Calculated properties

Ca1 Cd1 O2 [Pmma] (lattice fixed to that of CaPbO2) was studied in PBEsol, where its highest zone-centre vibration of the computed cell equals 325.6 cm⁻¹. An isolated sheet of Ge1 S1 Se1 was studied in PBE (remark: without LO-TO splitting), where its highest zone-center phonon frequency equals 353 cm⁻¹. Cl1 La1 Te1 [P4/nmm] (uniaxially strained by -3.6% along [110]) was studied in SCAN, where its theoretical smallest direct gap equals 0.876 eV. Hf3 O8 Sn1 [Pm-3m] was studied in PBE+U, where its hole mass (harmonic mean over directions) equals 0.936 m_e. Within r²SCAN, ordered SrZr0.5Ti0.5O3 [Amm2] (starting from the monoclinic Cm structure) is found to have a volume of 13.3 Å³ per atom. Within PBEsol, Ni3 Pd1 [Fm-3m] is found to have a density of states within about 0.2 eV of the Fermi level of 1.651 states/eV per atom, a spin polarisation near the Fermi level of -69.60 % and a largest spin moment on one atom of 0.708 μB. Sn2SSe3 [P3m1] (+1% biaxial strain in the (0001) plane) was studied in HSE06@PBE, where its theoretical smallest direct gap equals 1.433 eV. ordered GaAs0.4Sb0.6 [R3m] (+2% isotropic strain within the (0001) plane) was studied in SevenNet-l3i5+D3(BJ) (machine-learned potential), where its energy relative to the unstrained cell equals 6.289 meV/atom and its mean in-plane stress, positive in tension equals 1.881 GPa. Within PW91, B1 CaS (at 0.5 GPa) is found to have a theoretical smallest direct gap of 3.189 eV. Experiment gives CaS (Fm-3m) at ambient pressure a smallest direct gap of 5.3 eV. Sb2 Te3 [R-3m] (uniaxially strained by +1.5% along [11-20]) was studied in PBE+D3(BJ), where its volume equals 31.6 Å³ per atom. In the lab, unstrained Sb2 Te3 (R-3m) shows a volume of 31.97 Å³/atom (302 K, diffraction). Co3 Ni1 Pd1 Pt1 [Pmm2] was studied in PET-OMat-S (machine-learned potential), where its lowest optical phonon at the zone centre (negative if imaginary) equals 77.58 cm⁻¹. Li1 N1 O3 [R-3c] (uniaxially strained by +1.5% along [11-20]) was studied in PBEsol, where its lowest optical phonon at the zone centre (negative if imaginary) equals 126.8 cm⁻¹, its mean electronic relative permittivity equals 2.703 and its long-wavelength refractive index (mean over directions) equals 1.644. When unstrained Li1 N1 O3 (trigonal, R-3c) is measured, the refractive index is 1.435 (at 589 nm, least principal value).